Relaxed structures from a DFT study of interstitial Ag in Si3N4 (P63/m)

They can include metastable forms and reference structures, such as a clean host or a free molecule. Learned potentials proposed many of the starting structures, and made any amorphous part.

A periodic cell (AgN48Si36, charge +3), relaxed in DD-RSH-CAM with forces of up to 0.26 eV/Å left:
85
Lattice="3.8028 -6.5866 5.8122 -7.6055 0 5.8122 -3.8028 -6.5866 -5.8122" pbc="T T T"
N -2.874 -8.902 -2.206
Si -1.56 -7.884 -2.195
N -6.163 -6.368 -2.183
N -2.434 -4.57 -2.195
N -1.053 -10.97 -0.755
Si -3.646 -9.327 -0.717
N -5.196 -8.586 -0.744
N -9.056 -6.803 -0.743
N -1.634 -6.841 -0.733
Si -6.168 -5.444 -0.74
Si -1.77 -5.095 -0.679
N -4.821 -4.365 -0.741
N -1.395 -1.972 -0.744
Si -0.278 -10.463 0.693
N -2.811 -8.832 0.722
N -0.035 -8.754 0.702
N -7.607 -8.73 0.748
Si -5.994 -8.135 0.711
Si -9.023 -7.762 0.692
Si -1.452 -7.779 0.739
N -6.075 -6.4 0.703
N -2.475 -4.582 0.747
Si -4.019 -3.812 0.693
N -3.809 -2.131 0.692
Si -2.219 -1.485 0.71
N -7.592 -4.432 1.984
N -0.015 -4.441 2.018
Si -5.951 -5.453 2.09
Si -9.377 -5.082 2.095
Si 0.151 -2.702 2.124
Si -2.409 -12.02 2.172
Si -5.401 -11.661 2.18
N -3.805 -11.012 2.236
N -1.027 -10.975 2.164
Si -3.597 -9.308 2.183
N -5.19 -8.628 2.16
N -9.227 -6.831 2.16
N -1.475 -6.809 2.165
Si -1.632 -5.1 2.17
N -4.768 -4.292 2.163
N -1.398 -1.974 2.154
N -6.229 -11.176 3.626
Si -7.824 -10.492 3.629
Si -0.25 -10.44 3.607
N -2.801 -8.798 3.636
N -7.639 -8.744 3.626
N -0.023 -8.748 3.611
Si -5.964 -8.199 3.623
Si 1.568 -8.098 3.619
Si -1.422 -7.739 3.631
N -5.707 -6.39 3.622
N 1.412 -6.373 3.612
Ag -7.731 -6.038 3.617
N -2.406 -4.6 3.62
Si -3.946 -3.843 3.627
N -6.598 -2.241 3.618
N -3.795 -2.149 3.624
Si -2.2 -1.503 3.62
Si -5.197 -1.16 3.612
Si -5.436 -11.673 5.066
Si -3.589 -9.26 5.096
N -5.2 -8.638 5.096
N -1.464 -6.792 5.071
Si 1.376 -5.435 5.071
Si -1.612 -5.081 5.086
N -0.023 -4.438 5.067
N -4.734 -4.316 5.099
Si -7.421 -2.626 5.078
N -3.801 -11.011 5.208
Si -5.936 -5.46 5.156
N -7.588 -4.435 5.233
N -6.298 -11.177 6.479
N -2.787 -8.756 6.532
Si -6.031 -8.151 6.535
Si -1.401 -7.711 6.525
N -6.092 -6.413 6.539
N 1.427 -6.361 6.528
N -2.411 -4.595 6.545
N -6.604 -2.203 6.516
Si -3.962 -3.856 6.573
Si -3.607 -9.216 7.96
N -5.205 -8.598 7.989
N -1.455 -6.796 7.99
Si -6.179 -5.444 7.98
N -4.818 -4.382 7.982
